First-principles data

ZnV$_2$O$_6$ (110) (Amm2, orthorhombic) (3.7 Å film) was studied in OFR2, where its ionization potential equals 7.38 eV.
SrTiO$_3$ (10$\bar{1}$1) (R$\bar{3}$, rhombohedral) (8.9 Å film) was studied in DFT (PBEsol), where its ionization potential equals 4.68 eV. As measured, SrTiO3 (cubic perovskite, Pm-3m) has an ionisation energy of 7.5 eV ((001) face, photoelectron spectroscopy).
Within rMS-RPBEl, a (110) film of InP (about 10 Å thick, with As for the outermost P) is found to have an ionization potential of 4.86 eV.
MgCd$_4$Te$_5$ (11$\bar{2}$0) (R3m, rhombohedral) (9.2 Å film) was studied in HSE06 hybrid DFT, where its ionization potential equals 5.90 eV.